DFT results

PBEsol run on ferroelectric orthorhombic HfO2, biaxial ε∥ = -2%, (001) plane finished: volume = 10.6 Å³ per atom [measured: unstrained HfO2 (P21/c): volume 11.53 Å³/atom (diffraction)]
PBE+D3(BJ) run on LiC in Immm, +4.5% biaxial strain in the (001) plane finished: volume = 12.2 Å³ per atom [measured: unstrained LiC (Immm): volume 11.99 Å³/atom (diffraction)]
rev-vdW-DF2 run on TaMoS2Te2 in P-6m2, No. 187, ε_[0001] = -1.6%, uniaxial finished: volume = 21.3 Å³ per atom
PET-OMat-S (machine-learned potential) run on B2NAs in P3m1 finished: volume = 9.9 Å³ per atom
PET-OMat-S (machine-learned potential) run on PbGa2H2 in P-3m1, No. 164 finished: volume = 16.3 Å³ per atom
GFN1-xTB (tight binding) run on wurtzite BP finished: volume = 12.0 Å³ per atom [measured: BP (F-43m): volume 11.68 Å³/atom (diffraction)]
r2SCAN run on HfZrTi2O8 in P422, No. 89 finished: volume = 10.4 Å³ per atom
PBE run on RuRhAl in I4mm, No. 107 finished: volume = 13.8 Å³ per atom
PBEsol run on Sc2SnO5 in Pnma, No. 62 finished: volume = 14.8 Å³ per atom
PBE run on HfSiO4 in Cmmm, No. 65, biaxial ε∥ = -1.2%, (001) plane finished: volume = 10.3 Å³ per atom [measured: unstrained HfSiO4 (I41/amd): volume 10.73 Å³/atom (diffraction)]
PBE+U run on RbKFeO2 in P2_12_12_1, No. 19 finished: volume = 24.6 Å³ per atom
Stillinger-Weber (force field) run on Cd4HgTe5 in I-4, No. 82 finished: volume = 33.9 Å³ per atom
PBE+D3(BJ) run on SnMoS3Se in P3m1, No. 156, at 6 GPa finished: volume = 18.2 Å³ per atom
PET-OMat-S (machine-learned potential) run on Fe in Fm-3m finished: volume = 10.3 Å³ per atom [measured: volume 11.58 Å³/atom (diffraction)]
LDA run on Ti2CTe2 in I4/mmm, No. 139 finished: volume = 21.1 Å³ per atom
PET-OMat-S (machine-learned potential) run on WIrO4 in Cmmm (remark: doubtful: it relaxed to a cell whose proportions differ from the given one's by over 8%) finished: volume = 11.5 Å³ per atom